Calculated properties

1. ZnAuSr₂ in Amm2: PBEsol heat of formation -0.5 eV per atom
2. chalcopyrite BeGeN₂, (100) in-plane biaxial strain of +1.6%: TM average volume per atom 9 Å³/atom
3. Al₂La₂SeS₃ in Pm: PET-OMat-S (machine-learned potential) isotropic shear modulus μ (Hill approximation) 36.64 GPa, Young's modulus (Voigt–Reuss–Hill average) 90.16 GPa, maximum zone-centre vibrational frequency of the computational cell 368.9 cm-1, ν_H 0.230, longitudinal sound speed in the polycrystalline material 4.720 km s⁻¹, shear sound speed (polycrystalline) 2.794 km s⁻¹
4. Na₄Au₂PBi in Amm2: TPSS heat of formation -0.4 eV per atom
5. SiGeN₂O in P2₁: SevenNet-0 (machine-learned potential) average volume per atom 13 Å³/atom
6. InAl₃S₆ in Cm: WC (remark: doubtful: it includes the strain energy of another functional's geometry) formation energy referenced to the I41md phases of In₂S₃ and Al₂S₃ -1.512 meV atom⁻¹
7. ScReNi4 in F-43m: PBEsol average volume per atom 12 Å³/atom
8. VAgBeO₄ in I4̄: r2SCAN (remark: without LO-TO splitting) top zone-centre optical mode 903 cm-1
9. InTiAg₂O₄ in C2/m: LDA (remark: not the ground state; doubtful: it includes the strain energy of another functional's geometry) heat of formation -1.7 eV per atom
10. W3MoS2Se6 in P3m1: GFN1-xTB (tight binding) (remark: doubtful: it relaxed to a cell whose proportions differ from the given one's by over 8%) average volume per atom 18 Å³/atom
11. Al₃GaN₃As in Pm: LDA average volume per atom 13 Å³/atom
12. TiTaC in Pmmn: PBEsol (remark: without LO-TO splitting) top zone-centre optical mode 673 cm-1
13. cubic FeSrO₃, +4.5% strain along the [001] axis, no transverse cell relaxation: r2SCAN DOS within ~0.2 eV of E_F 0.135 states/eV per atom, spin polarisation near the Fermi level 48.15 %, largest atomic spin magnetic moment 3.364 μ_B, strain-induced change in total energy 16.09 meV atom⁻¹, axial stress under uniaxial loading (tensile positive) 9.812 GPa [observed: unstrained FeSrO3 (perovskite, Pm-3m): ordered moment 2.7 μB (for Fe, 77 K, helical spin structure)]
14. CsLiPbF6 in P312: r²SCAN+rVV10 (remark: doubtful) directional harmonic mean hole mass ⟨1/m_h*⟩⁻¹ 2.821 m0
15. WCo2Ni in P4/mmm: r²SCAN+rVV10 heat of formation 0.1 eV per atom
16. CdMgSSe in P3m1: PBEsol a 4.173 angstrom, unit-cell edge length c 6.737 angstrom, ρ 4.050 g cm⁻³, average nearest-neighbor distance ⟨d_NN⟩ 2.497 angstrom, shortest S–X distance (X in the first shell) 2.446 angstrom, first-shell S bond distance (max.) 2.541 angstrom
17. Al₅P₂As₃ in I4̄m2: GFN1-xTB (tight binding) (remark: without LO-TO splitting) top zone-centre optical mode 410 cm-1
18. Mg₂Ca₇SrBa₂ in I4mm: PBEsol heat of formation 0.0 eV per atom
19. Ni₃MnS₄ in P4̄3m: r2SCAN a 5.107 angstrom, ρ 4.479 g cm⁻³, average nearest-neighbor distance ⟨d_NN⟩ 2.159 angstrom
20. PtV₃Hf₂ in R3̄m, uniaxially strained by +0.75% along [0001]: r2SCAN (remark: without LO-TO splitting) top zone-centre optical mode 325 cm-1
21. Al₃Ir₂Rh in P4/mmm: PBEsol DOS within ~0.2 eV of E_F 0.231 states/eV per atom, isotropic shear modulus μ (Hill approximation) 118.3 GPa, Young's modulus (Voigt–Reuss–Hill average) 303.9 GPa, C11 371.7 GPa, C12 165.9 GPa, C13 170.0 GPa
22. ZnAg₂Au in P4/mmm: PET-OMAD-S (machine-learned potential) C44 44.56 GPa, ν_H 0.363, longitudinal sound speed in the polycrystalline material 3.685 km s⁻¹, shear sound speed (polycrystalline) 1.710 km s⁻¹, elastic Debye temperature θ_D 227.9 K
23. SrTeSO₆ in R3: PBEsol (remark: doubtful: it includes the strain energy of another functional's geometry) heat of formation -1.3 eV per atom
24. MnSrCs₂Br₆ in Fm3̄m: MACE-MPA-0 (machine-learned potential) longitudinal sound speed in the polycrystalline material 3.004 km s⁻¹, shear sound speed (polycrystalline) 1.588 km s⁻¹, elastic Debye temperature θ_D 157.7 K
25. AgY₂NaSe₄ in P2/m, pressure: 2 GPa: PET-OMAD-S+D3(BJ) (machine-learned potential) average volume per atom 22 Å³/atom
26. Mo in Fddd: r2SCAN average volume per atom 16 Å³/atom [observed: Mo (Im-3m): volume 15.58 Å³/atom (diffraction)]
27. InGaMgO4 in Imma: PBEsol calculated smallest direct gap 2.205 eV
28. Al₃InP₂Sb₂ in Amm2: PBEsol (remark: doubtful: the gap is so narrow that the bands may be inverted) directional harmonic mean hole mass ⟨1/m_h*⟩⁻¹ 0.140 m0
29. Au₂BaGe₂ in I4/mmm: PBEsol DOS within ~0.2 eV of E_F 0.369 states/eV per atom, ħω_p (directional average) 5.183 eV, intraband plasma energy for polarisation parallel to the basal plane 4.924 eV, c-axis Drude plasma frequency 5.666 eV, (ρλ)_avg over directions 14.90 10⁻¹⁶ Ω m², resistivity–mean free path product in the basal plane 15.83 10⁻¹⁶ Ω m²
30. GaPt₅P in P4/mmm, uniaxially strained by -3% along [110]: LDA DOS within ~0.2 eV of E_F 0.196 states/eV per atom
31. In₂Rh in Fm3̄m: PET-OMAD-S (machine-learned potential) longitudinal sound speed in the polycrystalline material 3.932 km s⁻¹, shear sound speed (polycrystalline) 1.753 km s⁻¹, elastic Debye temperature θ_D 214.2 K
32. Mo₃Nb₅ in P4/mmm: HSE06 K_0 217 GPa